Task: estimate the r²SCAN result for wolframite-type InNbO$_{4}$.
Answer: lattice constant a 4.856 Å, lattice constant b 5.799 Å, lattice constant c 5.155 Å and cell angle β 91.01 degrees
When it is measured, a = 4.836, b = 5.771, c = 5.144 Å (powder X-ray diffraction, on the paper's own axes).